Computed values

Crystal; Symmetry; System; Method; Remark; Result; experimental value
Al2Pd5U; I4/mmm; +2.25% (110) biaxial strain; vdW-DF-cx; -; "density of states within about 0.2 eV of the Fermi level 1.103 states/eV per atom; spin polarisation near the Fermi level 77.46 %; largest spin moment on one atom 2.048 μB"; -
Al3CuRu2; P4/mmm; -; SevenNet-l3i5 (machine-learned potential); -; volume 13.5 Å³ per atom; -
TiMg6O8; Fm-3m; uniaxially strained by -1% along [001]; r²SCAN; -; lowest optical phonon at the zone centre (negative if imaginary) 194.8 cm⁻¹; -
C28H24N2O4S4; P-1; external pressure of 2 GPa; r2SCAN+rVV10; doubtful: the cell isn't fully relaxed; volume 9.0 Å³ per atom; C28H24N2O4S4 (P-1) at ambient pressure: volume = 10.78 Å³/atom (296 K, diffraction)
ScAgIn2; Fm-3m; -; r²SCAN; -; volume 21.2 Å³ per atom; -
GaInZn2MgO6; Pm; -; r²SCAN; -; "shortest distance from In to its first shell of neighbours 1.995 Å; longest distance from In to its first shell of neighbours 2.240 Å"; -
ZrW2TiC4; C2/m; -; BLYP; -; formation energy -0.55 eV per atom; -
AuSbAs; P213; external pressure of 1 GPa; PET-OMat-S (machine-learned potential); -; volume 23.0 Å³ per atom; -
C8H10BrNO; P-1; -; HSE06+D3; -; volume 9.8 Å³ per atom; volume = 10.09 Å³/atom (295 K, diffraction)
Sr2ZnWO6; Fm-3m; -; AM05; doubtful; hole mass (harmonic mean over directions) 0.683 m_e; -
ordered Zn0.5Cd0.5O2; P21/c; -; BLYP; -; volume 12.0 Å³ per atom; -
Sc3MgO; Cmcm; -; GGA-PBEsol; -; "density of states within about 0.2 eV of the Fermi level 0.801 states/eV per atom; energy relative to the Pm-3m structure 60.34 meV/atom"; -
HfWTe4; Cm; using the WVTe4 cell parameters; r2SCAN+rVV10; -; "mean distance to the nearest neighbour 2.758 Å; mean distance from the Hf site to its 8 nearest neighbours 2.870 Å"; -
PbHgSe2; R-3m; -; PET-OMAD-S (machine-learned potential); -; volume 25.4 Å³ per atom; -
CdFeMn; Pnma; using the MnFeGa cell parameters; HSE; -; net magnetic moment 2.35 μB per atom; -
Ruddlesden–Popper Sr3Ti2O7; I4/mmm; -; r²SCAN; -; mean electron effective mass 0.64 electron masses; -